First-principles data

## Sb4SeSTe4 [Pm]
r2SCAN+rVV10 results
mean atomic volume: 31.0 Å^3/atom

## Bi4Sn3GeO14 [R-3m]
PBE results
mean atomic volume: 13.7 Å^3/atom

## CaAgNiP2 [I-4m2]
PBEsol results
mean atomic volume: 15.9 Å^3/atom

## rock salt niobium(IV) carbide
r2SCAN+SOC results
mean atomic volume: 11.3 Å^3/atom
experimental value: volume = 11.16 Å³/atom (diffraction)

## CoI2 [P-3m1]
rev-vdW-DF2 results
mean atomic volume: 26.7 Å^3/atom

## ZnGeO3 (zinc metagermanate) [R32]
PBE results
mean atomic volume: 10.2 Å^3/atom

## monoclinic disodium carbonate
PBE results
mean atomic volume: 12.0 Å^3/atom
experimental value: volume = 11.56 Å³/atom (295 K, diffraction)

## In5P3As2 [R3m]
PBEsol results
mean atomic volume: 26.4 Å^3/atom

## Si5C3 [P-43m]
PBEsol results
mean atomic volume: 12.5 Å^3/atom

## Al8Sb3As3Bi2 [Fmm2]
PET-OMAD-S (machine-learned potential) results
mean atomic volume: 27.3 Å^3/atom

## RhAsI [P3m1]
PBE+D3(BJ) results
mean atomic volume: 22.2 Å^3/atom

## In4Ga2Al3Sb3As6 [Cm]
PET-OMAD-S (machine-learned potential) results
mean atomic volume: 27.1 Å^3/atom